Calculated properties

r²SCAN run on Pd-Pt-Ag compound Pd4PtAg4 (I4/mmm, tetragonal), +2% [001] uniaxial strain finished: average volume per atom = 15.9 Å³ per atom
GGA-PBEsol run on CrB-type ZrSi, under biaxial strain of +3% in the (010) plane finished: average volume per atom = 18.1 Å³ per atom; vs observed: unstrained ZrSi (Cmcm): volume 17.49 Å³/atom (diffraction)
r2SCAN+SOC run on LuAl2Si2 (lutetium aluminum silicide) (P-3m1, trigonal), under biaxial strain of +1.6% in the (0001) plane finished: average volume per atom = 19.6 Å³ per atom
HSE06+D3 run on TiP2O6F2 (P-3) finished: average volume per atom = 13.0 Å³ per atom
r²SCAN run on La-Zn compound LaZn2 (P6/mmm, hexagonal) finished: average volume per atom = 22.7 Å³ per atom; vs observed: LaZn2 (Imma): volume 23.00 Å³/atom (diffraction)
HISS run on CuGeSbTe (R3m) finished: average volume per atom = 26.9 Å³ per atom
LDA run on La4S2TeSeH4 (C2/m, monoclinic) finished: average volume per atom = 18.6 Å³ per atom
vdW-DF-cx run on Hf-Zr-Ni compound HfZrNi2 (Amm2, orthorhombic) finished: average volume per atom = 16.0 Å³ per atom
PET-OMAD-S (machine-learned potential) run on W-Pd compound WPd3 (I4/mmm, tetragonal), -1% [110] uniaxial strain finished: average volume per atom = 14.5 Å³ per atom
BLYP run on Ba2ZrTiS6 (barium zirconium titanium sulfide) (Fm-3m, cubic) finished: average volume per atom = 25.2 Å³ per atom
PET-OMat-S (machine-learned potential) run on RhSi2 (rhodium silicide) (Fm-3m, cubic) finished: average volume per atom = 15.3 Å³ per atom
HSE06 run on CaSrSb (I4/mmm) finished: average volume per atom = 35.2 Å³ per atom